First-principles data

At the PBE0@PBE level, Cd2ZnSeTe2 (space group #156) shows a calculated band-gap energy of 1.5 eV. Experimentally, unstrained Bi2S3 (Pnma) has a volume of 25.35 Å³/atom (diffraction). According to rev-vdW-DF2, Bi2S3 (space group #166) (-1.5% (0001) biaxial strain) has a cell volume per atom of 26 A^3/atom. According to r2SCAN meta-GGA, MgCd2ZnSe4 (space group P3m1) has a calculated smallest valence-to-conduction band gap at the same k-point of 1.579 eV. In the lab, BP (F-43m) shows a band gap of 2.0 eV (298 K). At the HSE03 level, BP (space group #187) (initially WC-type) shows a calculated band-gap energy of 0.0 eV. According to DFT (PBEsol), Ga2Al2N3Sb (space group #6) has a ⟨dNN⟩ (Sb site, 4-fold coordination) of 2.778 Å. In experiments on CaAl2 (Fd-3m) at ambient pressure, the volume is 21.49 Å³/atom (diffraction). At the PET-MAD-S 1.6 (machine-learned potential) level, MgCu2-type CaAl2 (at a pressure of 2 GPa) shows a cell volume per atom of 21 A^3/atom. At the DFT (PBEsol) level, PbCd2S2Se (space group P3m1) shows an electron effective mass of 0.24 mₑ. According to DFT (PBE), Cd2ZnS3 (space group #119) (+1.5% (001) biaxial strain) has an energy relative to the unstrained structure of 1.751 meV/atom and an average in-plane stress (σxx + σyy)/2 (tensile > 0) of 0.842 GPa.